rhombohedral Sb (R-3m, #166), Pd on a lattice site, site fraction 1/32 by BEEF-vdW (remark: doubtful: it includes the strain energy of another functional's geometry) => substitutional energy 0.34 eV
rubidium europium sulfide (RbEuS2) (R-3m, #166), (11-20) slab, 6.2 Å thick by hybrid DFT (HSE06) (remark: doubtful) => computed Eg 0.88 eV
manganese cobalt silicide (Mn2Co3Si) (Cmmm, #65) by HISS => computed Eg 0.00 eV
scandium copper silicide (ScCu6Si2) (P4/mmm, #123), Lu replacing Sc, site fraction 1/4 by DFT (r2SCAN) => substitutional energy -0.20 eV
CoPt2Ni4 intermetallic (R3m, #160) by EAM (force field) (remark: without LO-TO splitting) => highest Γ-point phonon frequency 301 cm-1
Y4TeSe2 (R-3m, #166), neutral interstitial Se, 28-atom cell, chemical potentials of the pure elements by hybrid DFT (HSE06) (remark: doubtful: it includes the strain energy of another functional's geometry) => formation energy -3.59 eV
barium ruthenium nitride (Ba2RuN2) (I4/mmm, #139), neutral N vacancy, 25-atom simulation cell by r2SCAN0 => computed largest energy gap near the Fermi level 0.816 eV, computed energy gap between occupied and unoccupied states 0.816 eV, total spin moment per cell 3 μB, maximum site-projected spin moment 1.010 μB
rubidium copper chloride (RbCuCl3) (I4/mcm, #140) by DFT (r2SCAN) => V/N 24.1 Å³ per atom [experimental value: RbCuCl3 (Pbcn): volume 25.63 Å³/atom (diffraction)]
Cd5ZnS2Se4 (P31m) by Stillinger-Weber (force field) => V/N 25.9 Å³ per atom
cadmium zinc telluride (CdZn5Te6) (Cm, #8) by DFT (r2SCAN) => unit-cell parameter a 22.72 Å, b-axis length 4.357 Å, cell parameter along the c axis 7.183 Å, density ρ 5.628 g/cc, average nearest-neighbor distance ⟨dNN⟩ 2.658 Å, conventional-cell β 90.05 degrees
chromium gallium carbide (Cr2GaC) (R3m, #160), (11-20) slab, 7.1 Å thick by DFT (r2SCAN) (remark: doubtful) => net magnetic moment μ 0.45 μB/atom
gold tin antimonide (Au2SnSb) (R-3m, #166), (11-20) slab, 8.1 Å thick by DFT (LDA) => electronic density of states near the Fermi level (within about 0.2 eV) 0.538 states/eV per atom
La2Pd5Pt3Al6 intermetallic (Pm, #6) by DFT (PBEsol) (remark: doubtful: two programs disagree under PBEsol) => real part of the complex refractive index at 193 nm 1.645
TaNi5PdAl (P4/mmm) by PET-OMat-S (machine-learned potential) => ΔE_mix vs. P4/mmm TaPd6Al and P4/mmm TaNi6Al 56.14 meV per atom
lithium iron titanium oxide (LiFeTi2O6) (R3, #146) by DFT (r2SCAN) (remark: not the ground state) => maximum site-projected spin moment 4.017 μB
hafnium nickel arsenide (Hf2Ni9As) (P4/mmm, #123), Bi replacing As, site fraction 1/4 by optB88-vdW (remark: doubtful: it includes the strain energy of another functional's geometry) => substitutional energy 1.26 eV
Ir5Al6 intermetallic (C2/m, #12), Sn replacing Al (12-fold site), site fraction 1/18 by MACE-MPA-0 (machine-learned potential) => substitutional energy 1.87 eV
Y8GeAs3Te3 (R-3m, #166), neutral H interstitial, 30-atom simulation cell by DFT (r2SCAN) => maximum host-atom displacement Δr_max 0.143 Å
strontium platinum germanide (Sr3Pt4Ge2) (C2/m, #12), La replacing Sr (12-fold site), site fraction 1/9 by WC => electronic density of states near the Fermi level (within about 0.4 eV) 0.437 states/eV per atom
Ni3Al intermetallic (Pmmn, #59), (100) slab, 8.1 Å thick by hybrid DFT (HSE06) => computed Eg 0.00 eV [experimental value: bulk Ni3Al (Cu3Au type, Pm-3m): band gap 0 eV (a metal, no gap)]
niobium rhenium sulfide (NbReS4) (P-1, #2) by r2SCAN-L => electronic density of states near the Fermi level (within about 0.4 eV) 0.346 states/eV per atom
Ga2GeS (I-42d, #122), (110) slab, 4.0 Å thick by DFT (r2SCAN) => computed minimum direct band gap 1.842 eV
Y4CNSe2 (P2/m), B substituting for N, 1 in 4 by DFT (LDA) (remark: doubtful: it includes the strain energy of another functional's geometry) => substitutional energy 4.00 eV
Ag2Zn2TeO6 (C2/m, #12), (010) slab, 4.6 Å thick by mBEEF => computed Eg 1.41 eV